{"formula": "IrRbIO6", "sg": "P312", "xc": "r²SCAN shifted to the HSE06 gap", "refractive index at long wavelengths": 2.13, "electronic permittivity": 4.56, "refractive index at 589 nm": 2.00, "birefringence at long wavelengths": 0.475, "birefringence at 589 nm": 0.386, "onset of direct absorption at 1 per μm [eV]": 1.67}
{"formula": "ThPb3Na2Te6", "sg": "C2/m", "xc": "r²SCAN+rVV10", "field gradient Vzz (Na) [×10²¹ V/m²]": -0.086, "field gradient's asymmetry (Na)": 0.21, "quadrupole coupling size (Na) [MHz]": 0.217, "highest NQR line (Na) [MHz]": 0.109, "field gradient Vzz (Th) [×10²¹ V/m²]": 5.92, "field gradient's asymmetry (Th)": 0.49}
{"formula": "eulytite (Bi4Si3O12)", "xc": "r²SCAN shifted to the HSE06 gap", "refractive index at long wavelengths": 1.96, "electronic permittivity": 3.84, "refractive index at 589 nm": 2.00, "Abbe number": 33, "onset of direct absorption at 1 per μm [eV]": 5.40, "computed onset above band gap [eV]": 0.07, "measured": "refractive index = 2.05 (at 589 nm)"}
{"formula": "C10H11NTe", "sg": "P-1", "xc": "r²SCAN+rVV10", "electron mass (at 23° from c) [m_e]": 2.5, "electron mass (at 24° from [1−11]) [m_e]": 4.8, "electron mass (at 24° from [11−1]) [m_e]": 6.1}
{"formula": "Cs3Ce2AgS6", "sg": "C2/m", "xc": "r²SCAN", "r2SCAN gap without the coupling [eV]": 0.92}
{"formula": "Sr2BaTeO6", "sg": "P2_1/c", "xc": "r²SCAN", "distance to the next valence band [eV]": 0.00}
{"formula": "ZnCu2CaBa2O6", "sg": "P4/mmm", "xc": "r²SCAN+U", "volume [Å³/atom]": 15.5}
{"formula": "Ga4Pt3IrCa2", "sg": "P-4m2", "xc": "r²SCAN", "width of hyperbolic range [eV]": 0.00, "mean interband ε2 from 800 to 2500 nm": 44}
{"formula": "Mn3Tl2S6", "sg": "C2/m", "xc": "r²SCAN with spin–orbit coupling", "magnetic anisotropy constant [MJ/m³]": 0.45, "magnetic anisotropy energy [meV per magnetic atom]": 0.23, "magnetic anisotropy field [T]": 2.1, "magnetic hardness parameter": 1.41, "bound on the energy product [kJ/m³]": 57, "spin magnetisation [T]": 0.53}
{"formula": "Mo4W3V", "sg": "Pmmm", "xc": "r²SCAN", "elastic constant (C44) [GPa]": 165, "elastic constant (C55) [GPa]": 114, "elastic constant (C66) [GPa]": 114}
{"formula": "double perovskite IrMgCa2O6", "xc": "r²SCAN", "elastic constant (C11) [GPa]": 237, "elastic constant (C12) [GPa]": 109, "elastic constant (C13) [GPa]": 93.6, "elastic constant (C22) [GPa]": 239, "elastic constant (C23) [GPa]": 92.6, "elastic constant (C33) [GPa]": 261}
{"formula": "K3LiTe2", "sg": "Ibam", "xc": "r²SCAN+rVV10", "formation energy [eV/atom]": -1.18}
{"formula": "FeSr2TeO6", "sg": "P-1", "xc": "r²SCAN+U", "electron effective mass [m_e]": 0.44}
{"formula": "Nb2TaGe", "sg": "I-4", "xc": "r²SCAN", "formation energy [eV/atom]": -0.34}
{"formula": "AgY5S8", "sg": "I-4", "xc": "r²SCAN", "volume [Å³/atom]": 20.8}
{"formula": "ZnK2Rb2Sb2", "sg": "R-3m", "xc": "r²SCAN+rVV10", "nearest neighbours (Zn–Sb) [Å]": 2.46, "nearest neighbours (K–Sb) [Å]": 3.66, "nearest neighbours (Rb–Sb) [Å]": 3.68}
{"formula": "Sn2InBiTe4", "sg": "I-4m2", "case": "119Sn Mössbauer parameters", "xc": "r²SCAN+rVV10", "mean isomer shift against CaSnO3 or SnO2 [mm/s]": 3.42}
{"formula": "C5H5ClN2", "sg": "P21/c", "xc": "r²SCAN+rVV10", "formation energy [eV/atom]": -0.10}
{"formula": "Sc6SiTe5", "sg": "C2/m", "xc": "r²SCAN", "shear modulus [GPa]": 36.9, "Young's modulus [GPa]": 91.8, "Poisson ratio": 0.24, "density [g/cm³]": 5.21, "hydrostatic bulk modulus [GPa]": 59.8, "universal anisotropy index": 0.43}
{"formula": "Ir6Co5Fe", "sg": "P2/m", "xc": "r²SCAN", "sizes of spin moments (with spin-orbit coupling, Fe) [μB]": 3.09, "sizes of spin moments (with spin-orbit coupling, Co) [μB]": 2.00}
{"formula": "Ba6TeS4", "sg": "Cmcm", "xc": "r²SCAN+rVV10", "electrons per atom (filled shells, S 3p)": 5.4, "band centre from the Fermi level (filled shells, S 3p) [eV]": -3.80}
{"formula": "Sc2Hf2N3", "sg": "C2/m", "xc": "r²SCAN", "bulk modulus [GPa]": 187}
{"formula": "Hf2InTe4", "sg": "P2/m", "xc": "r²SCAN+rVV10", "unscreened plasma energy of free electrons [eV]": 2.77, "least unscreened plasma energy over polarisations [eV]": 0.96, "lowest plasmon [eV]": 0.86, "width of clear window above plasmon [eV]": 0.00, "sunlight absorbed by an opaque piece [%]": 61, "daylight through a 10 nm film [%]": 44}
{"formula": "Mn2Zn3Si4O14", "sg": "C2/c", "xc": "r²SCAN+U", "magnetic moment [μB/atom]": 0.35}
{"formula": "Ti3Zn2O8", "sg": "P6_3mc", "xc": "r²SCAN", "bulk modulus [GPa]": 164}
{"formula": "skutterudite CoAs3", "xc": "r²SCAN", "formation energy [eV/atom]": -0.28}
{"formula": "AgGaMo2O8", "sg": "P-3m1", "xc": "r²SCAN with spin–orbit coupling", "valence spin splitting [meV]": 0.00, "valence spin splitting coefficient α [eV Å]": 0.00, "conduction spin splitting [meV]": 0.00, "conduction spin splitting coefficient α [eV Å]": 0.00}
{"formula": "RhLaAs", "sg": "P6_3/mmc", "xc": "r²SCAN", "bulk modulus [GPa]": 109}
{"formula": "WInMg2O6", "sg": "P1", "xc": "r²SCAN+U", "electron effective mass [m_e]": 1.30}
{"formula": "Hf2FeSrN4", "sg": "Cmcm", "xc": "r²SCAN", "states at Fermi level with spin-orbit coupling [per eV per atom]": 0.23}
{"formula": "Ag2PtPd", "sg": "R3m", "xc": "r²SCAN", "states at Fermi level with spin-orbit coupling [per eV per atom]": 0.44}
{"formula": "Ga6ZnCa2", "sg": "C2/m", "xc": "r²SCAN", "absorption of a small sphere in water (400 to 700 nm) [μm²/μm³]": 11, "absorption of a small sphere in water (700 to 1350 nm) [μm²/μm³]": 3.6}